Calculated properties

GeSi3O8 (C2, No. 5) by LDA -> m_e* 0.58 m_e
chalcopyrite magnesium silicon nitride (I-42d, No. 122), ε_[001] = -1%, uniaxial by SCAN (remark: doubtful: the differences between the cells may be largely numerical noise or rounding) -> m_e* 0.42 m_e
BaMgFeH6 (F-43m) by PBE -> m_e* 1.04 m_e
CuScCl4 (P2/m, No. 10), same cell size and shape as CuInCl4 by optB88-vdW (remark: doubtful) -> m_e* 1.82 m_e
AlBNAs (P-6m2, No. 187) by r²SCAN+D3(BJ) -> m_e* 0.19 m_e
SiO2 (P6222), +3% biaxial strain in the (10-10) plane by GLLB-SC -> m_e* 0.56 m_e [observed: SiO2 (amorphous): electron mass 0.5 m_e (film, tunnelling effective mass, thermally grown thin oxide, Fowler-Nordheim tunnelling)]
Al2SeS (P3m1, No. 156), (0001) in-plane biaxial strain of +4.5%, no out-of-plane cell relaxation by PBE+D3(BJ) -> m_e* 0.50 m_e
InAlN2 (Pna21, No. 33) by LDA -> m_e* 0.21 m_e
Janus SnSSe, +0.75% isotropic strain within the (0001) plane by PBE+D3(BJ) -> m_e* 0.31 m_e
vacancy-ordered double perovskite rubidium hexachlorostannate (Fm-3m, No. 225), ε_[110] = +3%, uniaxial by WC -> m_e* 0.50 m_e
Ca4GeN4 (P21/c) by r2SCAN -> m_e* 0.38 m_e
NaLiMg2F6 (Amm2, No. 38) by r2SCAN -> m_e* 0.59 m_e
MgSnSiO5 (Amm2, No. 38), ε_[001] = +1.6%, uniaxial by PBE -> m_e* 0.34 m_e
Sn3GeSi2N8 (Pm, No. 6), -3.6% isotropic strain within the (001) plane by PBEsol -> m_e* 0.24 m_e
NaLiNb2O6 (R3, No. 146), +1% isotropic strain within the (0001) plane by PW91 (remark: doubtful: the k-points may have missed a band edge, or a crossing of bands) -> m_e* 1.47 m_e
Mg2Cd3O5 (Imm2, No. 44), same cell size and shape as Mg2Zn3O5 by PBEsol -> m_e* 0.19 m_e
Cd2Mg6S5Se3 (P3m1, No. 156), (0001) in-plane biaxial strain of +3%, no out-of-plane cell relaxation by PBE+D3(BJ) -> m_e* 0.20 m_e
CsRbHfI6 (F-43m, No. 216) by PBE (remark: doubtful) -> m_e* 1.20 m_e
GaBi3Al4O12 (R3, No. 146) by PBEsol -> m_e* 0.61 m_e
GaBiO4 (P3121, No. 152), +1.5% isotropic strain within the (0001) plane by r2SCAN -> m_e* 0.44 m_e
K2PbSnBr6 (P4/mmm, No. 123) by PBE -> m_e* 0.18 m_e
Al8PAs6Sb (Pmm2, No. 25) by PBE -> m_e* 0.23 m_e
titanium disulfide, two-dimensional structure, same cell size and shape as SnS2 by rev-vdW-DF2 -> m_e* 0.29 m_e
BaCaZr2O6 (Imm2, No. 44), same cell size and shape as BaCaTi2O6 by PBEsol -> m_e* 0.86 m_e
Ti3SiO8 (C2/m, No. 12), +1.6% isotropic strain within the (001) plane by PBE -> m_e* 0.94 m_e
Hf3ZrO8 (P-42m, No. 111), under uniaxial strain of +1% in the [001] direction, other dimensions fixed by PBE -> m_e* 0.94 m_e
β-copper(I) chloride, ε_[1-100] = +0.8%, uniaxial by r²SCAN+D3(BJ) -> m_e* 0.27 m_e [observed: unstrained CuCl (F-43m): electron mass 0.5 m_e (quoted handbook value)]
Lu2YAlO6 (I4/m, No. 87) by PBEsol -> m_e* 0.35 m_e
TaNbO5 (Pmn21, No. 31), (001) in-plane biaxial strain of +3%, no out-of-plane cell relaxation by PBEsol -> m_e* 0.66 m_e
TaNb2AsO10 (Pm, No. 6), ε_[010] = -1%, uniaxial by SCAN -> m_e* 0.74 m_e
Sr2HfTiO6 (P4/mmm, No. 123) by GLLB-SC -> m_e* 0.91 m_e
gadolinium scandate (P3m1, No. 156), same cell size and shape as GdLuO3 by PBEsol (remark: doubtful) -> m_e* 2.90 m_e